{"formula": "CeSi", "sg": "Pnma", "case": "-3% uniaxial strain along [010]", "xc": "CHGNet 0.3.0 (machine-learned potential)", "energy relative to the unstrained structure [meV/atom]": 3.466, "σ (uniaxial, tension positive) [GPa]": -1.541}
{"formula": "L12 Cu3Au", "xc": "EAM (force field)", "arithmetic mean of the Voigt and Reuss shear moduli [GPa]": 24.35, "E_VRH [GPa]": 67.80, "second-order elastic constant C11 [GPa]": 116.3, "second-order elastic constant C12 [GPa]": 98.69, "second-order elastic constant C44 [GPa]": 46.64, "VRH Poisson's ratio": 0.392, "experiment": "C11 = 190.7 GPa (single crystal), C12 = 138.3 GPa (fcc, single crystal, ordered), C44 = 66.3 GPa (fcc, single crystal, ordered); Cu3Au (fcc, Fm-3m): Young's modulus = 114.74 GPa (polycrystal)"}
{"formula": "B2 AgMg", "sg": "Pm-3m, cubic", "xc": "DFT (PBEsol)", "DOS within ~0.2 eV of EF [states/eV per atom]": 0.280, "mean magnitude of the group velocity on the Fermi surface [10⁵ m/s]": 12.72, "arithmetic mean of the Voigt and Reuss shear moduli [GPa]": 36.52, "E_VRH [GPa]": 94.34, "second-order elastic constant C11 [GPa]": 96.59, "second-order elastic constant C12 [GPa]": 64.90, "experiment": "C11 = 84 GPa (B2, single crystal, 298 K), C12 = 56 GPa (B2, single crystal, 298 K)"}
{"formula": "Ta", "sg": "Im-3m", "xc": "DFT (PBEsol)", "V/N [Å³/atom]": 17.7, "experiment": "volume = 18.06 Å³/atom (diffraction)"}
{"formula": "PdPt2Co3O6", "sg": "C2/m, monoclinic", "case": "-2.4% (001) biaxial strain", "xc": "DFT (PBEsol)", "calculated Eg [eV]": 0.00}
{"formula": "W2Se3Te", "sg": "P-6m2, hexagonal", "case": "P3m1 ordered phase, 15% dissimilar pairs", "xc": "PBE+D3(BJ)", "calculated density [g/cm³]": 9.695, "average nearest-neighbor distance [Å]": 2.571, "lattice parameter a [Å]": 3.333, "c lattice constant [Å]": 26.07}
{"formula": "1T-NiTe2", "sg": "P-3m1", "case": "-3% uniaxial strain along [0001], other dimensions held", "xc": "PBE+D3(BJ)", "calculated Eg [eV]": 0.00, "experiment": "unstrained NiTe2 (P-3m1): band gap = 0 eV (a metal, no gap)"}
{"formula": "Ca2ZrSnO6", "sg": "P4/mmm", "xc": "rigid-ion Morse (force field)", "V/N [Å³/atom]": 13.5}
{"formula": "PdCoSe2", "sg": "R-3m", "case": "+1.2% biaxial strain in the (0001) plane", "xc": "DFT (PBE)", "strain perpendicular to the (0001) plane [%]": -0.624}
{"formula": "rocksalt SnS", "sg": "Fm-3m, cubic", "xc": "MACE-MPA-0 (machine-learned potential)", "arithmetic mean of the Voigt and Reuss shear moduli [GPa]": 21.04, "E_VRH [GPa]": 56.29, "second-order elastic constant C11 [GPa]": 117.5, "second-order elastic constant C12 [GPa]": 28.09, "second-order elastic constant C44 [GPa]": 12.01, "VRH Poisson's ratio": 0.338, "experiment": "SnS (Pnma): shear modulus = 14.5 GPa (ultrasonic pulse echo), Young's modulus = 39.6 GPa (ultrasonic pulse echo), Poisson's ratio = 0.251 (polycrystal, 97% dense, ultrasonic longitudinal and transverse speeds)"}
{"formula": "Ba2MnFeO6", "sg": "P4/mmm, tetragonal", "case": "+1% (001) biaxial strain", "xc": "PET-OMat-S (machine-learned potential)", "energy relative to the unstrained structure [meV/atom]": 1.595, "mean biaxial stress (tension positive) [GPa]": 1.895}
{"formula": "LiTlF4", "sg": "R-3m", "xc": "DFT (PBE)", "bulk modulus B0 [GPa]": 58}